Calculated properties

Calculations on tetragonal Ga<sub>2</sub>ScLaO<sub>6</sub> (I-42m) with DFT-PBEsol yield a cell volume per atom of 10.9 Å³ per atom. Calculations on tetragonal Sn<sub>3</sub>CdO<sub>4</sub> (P4mm) with DFT (LDA) yield a conduction-band effective mass of 0.92 m0. Calculations on orthorhombic SnTi<sub>2</sub>Ba<sub>3</sub>O<sub>9</sub> (Cmmm) with DFT-r2SCAN yield an a of 5.714 Å, a unit-cell edge length b of 17.14 Å, a c of 4.053 Å, a D<sub>calc</sub> of 6.446 g cm⁻³, a mean nearest-neighbour (NN) spacing of 2.157 Å and a shortest bond length from Ba to its first coordination sphere of 2.776 Å. With DFT-PBEsol, we obtain for orthorhombic NiCoSi<sub>2</sub> (Pmn2<sub>1</sub>) a cell volume per atom of 11.6 Å³ per atom. Calculations on orthorhombic Hf<sub>2</sub>SrBaO<sub>6</sub> (Imm2) with SevenNet-l3i5 (machine-learned potential) yield a cell volume per atom of 14.4 Å³ per atom. With SCAN, we obtain for monoclinic SnGe<sub>3</sub>Se<sub>4</sub> (C2/m) (+0.5% (001) biaxial strain) (remark: doubtful: so small a gap may close between the k-points) a computed band gap E<sub>g</sub> of 0.02 eV. Experiment gives unstrained Te (crystalline tellurium (helical chains), P3121) a highest zone-centre phonon of 144 cm⁻¹ (Raman spectroscopy). With PBE+D4, we obtain for trigonal Te (P3121) (+2% biaxial strain in the (0001) plane, other dimensions held) (remark: without LO-TO splitting) a highest optical phonon frequency at Γ of 136 cm^-1. With PET-OMat-S (machine-learned potential), we obtain for trigonal NiCo<sub>8</sub>Fe (P3m1) a single-crystal elastic constant C44 of 74.24 GPa.